Simulation summary

Q: What does TASK give for ordered Sn0.5Ge0.5Se0.5Te0.5 (R3m, #160)?
A: The calculated VBM–CBM gap is 0.81 eV.

Task: estimate the r2SCAN meta-GGA result for Zn2Sn2PBi2Sb (P1).
Answer: D(E) averaged from about 0.4 eV below to about 0.4 eV above EF 0.055 states/eV per atom

Q: What does GGA-PBEsol give for CdTiAlGa (Pmmm, #47) (3 + 3 superlattice)?
A: The K0 is 106 GPa.

Q: What does PET-MAD-S 1.6 (machine-learned potential) give for ordered Zr0.5Ti0.5Te (P-6m2, #187) (1 + 1 superlattice)?
A: The shear modulus (VRH average) is 56.88 GPa, the polycrystalline Young's modulus (Hill) is 141.5 GPa, the C11 is 134.3 GPa, the C12 is 54.20 GPa, the C13 is 67.96 GPa and the C33 is 198.5 GPa.

Experiment gives Pd2Si (P-62m) a volume of 13.94 Å³/atom (diffraction).
Q: What does PET-OMat-S (machine-learned potential) give for Pd2Si (Fm-3m)?
A: The mean atomic volume is 15.6 A^3/atom.

Q: What does PET-OMat-S (machine-learned potential) give for FePd5 (Cmmm)?
A: The formation energy is -0.10 eV per atom.

Experimentally, WMnO4 (P2/c) has an ordered moment of 4.6 μB (for Mn, at a low temperature, by neutron powder diffraction, on a polycrystal).
Task: estimate the r2SCAN+rVV10 result for WMnO4 (Cmcm) (remark: not the ground state).
Answer: largest atomic spin magnetic moment 4.320 Bohr magnetons

Task: estimate the r2SCAN meta-GGA result for Zr3Pb (P63/mmc, #194).
Answer: formation energy -0.22 eV per atom

Task: estimate the r2SCAN+D3(BJ) result for a 2D sheet of Ni3GaTe2 (two layers, turned 180°, Te over Ga).
Answer: cell parameter a 3.931 Å, mean nearest-neighbor separation 2.444 Å, distance between the outermost atomic planes 13.06 Å and distance between the centres of the two layers 8.054 Å

Task: estimate the PBEsol+D3(BJ) result for a 2D sheet of GaTeSiAs (two layers, parallel, Te over Te) (remark: doubtful).
Answer: E_vac − E_VBM 4.93 eV

Task: estimate the PBEsol+D3(BJ) result for Cs2BiSbTe4 (Pm, #6) (2 + 2 superlattice).
Answer: electron effective mass m* 0.14 m₀

Task: estimate the DFT-LDA result for Cu2SnSTe2 (Imm2, #44) (remark: doubtful: it includes the strain energy of another functional's geometry).
Answer: formation energy -0.18 eV per atom

Task: estimate the MACE-MPA-0 (machine-learned potential) result for LaBrClI (P-1, #2) (2 + 2 superlattice).
Answer: K0 23 GPa

Q: What does PET-OMat-S (machine-learned potential) give for Ir2GaGe (Pmc21, #26) (1 + 1 superlattice)?
A: The mean atomic volume is 15.5 A^3/atom.

Q: What does r2SCAN meta-GGA give for InS (indium monosulfide) (Pnnm, #58)?
A: The strong-absorption edge at α = 10 × 10⁴ cm⁻¹ is 2.367 eV, the R(589 nm) is 30.25 %, the n(589 nm) is 3.443, the k at 589 nm is 0.071, the n(193 nm) is 1.779 and the k at 193 nm is 1.847.

Q: What does HSE06 hybrid DFT give for FeReAu2Ga4 (Pmm2, #25) (1 + 1 superlattice)?
A: The net magnetization is 0.33 μB per atom.

Task: estimate the DFT-LDA result for TiMoS2Se2 (P3m1).
Answer: D(E) averaged from about 0.4 eV below to about 0.4 eV above EF 0.304 states/eV per atom

Q: What does HSE06 hybrid DFT give for Ba2ScBiN6 (P4/mmm, #123) (1 + 1 superlattice)?
A: The mean atomic volume is 15.9 A^3/atom.

Task: estimate the r2SCAN meta-GGA result for La4Se3S3 (P-1) (2 + 2 superlattice).
Answer: electron effective mass m* 0.55 m₀

Q: What does r2SCAN meta-GGA give for Pt3Mg2In (P4/mmm)?
A: The D(E) averaged from about 0.4 eV below to about 0.4 eV above EF is 0.264 states/eV per atom.

Task: estimate the B3LYP result for Ga2Se2Te (I41md, #109).
Answer: median optical transition energy 6.085 eV

Measurements on TaC (phase not stated) find a formation enthalpy of -144.1 kJ/mol (single crystal, 298.15 K, extrapolated to x = 1 from TaC_x data, oxygen bomb calorimetry).
Task: estimate the GGA-PBEsol result for WC-type tantalum monocarbide.
Answer: formation energy -0.24 eV per atom

Q: What does HSE06 hybrid DFT give for CuIrAl4 (Pmmn, #59) (2 + 2 superlattice)?
A: The mean atomic volume is 16.5 A^3/atom.

Q: What does HSE06 hybrid DFT give for CaMgGeSiN4 (I-4, #82) (1 + 1 superlattice)?
A: The density is 3.907 g/cm^3, the mean nearest-neighbor separation is 1.887 Å, the cell parameter a is 5.053 Å, the c-axis lattice parameter is 7.363 Å, the average distance between Ca and its 4 nearest neighbours is 2.350 Å and the average distance between Mg and its 4 nearest neighbours is 2.170 Å.

Task: estimate the SevenNet-l3i5 (machine-learned potential) result for YLuBi2O8 (C2, #5) (1 + 1 superlattice).
Answer: K0 115 GPa

Task: estimate the PET-OMat-S (machine-learned potential) result for CuRuAl2 (P4/mmm) (4 + 4 superlattice).
Answer: formation energy -0.44 eV per atom

Task: estimate the PET-MAD-S 1.6 (machine-learned potential) result for Hf3Te2Se (R32).
Answer: mean atomic volume 22.0 A^3/atom

Task: estimate the r2SCAN meta-GGA result for ordered ZnS0.5Te0.25Se0.25 (I-4, #82) (1 + 1 superlattice).
Answer: directionally averaged hole effective mass (harmonic mean) 0.388 m₀

Q: What does GGA-PBEsol give for Hf4ZnSn (P4/nmm, #129) (2 + 2 superlattice)?
A: The D(E) averaged from about 0.4 eV below to about 0.4 eV above EF is 0.689 states/eV per atom, the shear modulus (VRH average) is 44.45 GPa, the polycrystalline Young's modulus (Hill) is 117.3 GPa, the Poisson's ratio (Hill) is 0.320, the isotropic aggregate VP is 3.708 km/s and the transverse acoustic velocity vT in polycrystalline form is 1.908 km/s.

Measurements on ScNi (Pm-3m) find a formation enthalpy of -0.4633 eV/atom (powder, direct synthesis calorimetry).
Task: estimate the SevenNet-l3i5 (machine-learned potential) result for ScNi (Pm-3m, #221).
Answer: formation energy -0.52 eV per atom

Task: estimate the HISS result for HfV3 (P4/nmm, #129).
Answer: D(E) averaged from about 0.4 eV below to about 0.4 eV above EF 0.796 states/eV per atom

Task: estimate the r2SCAN meta-GGA result for L12 TiZn3.
Answer: D(E) averaged from about 0.4 eV below to about 0.4 eV above EF 0.693 states/eV per atom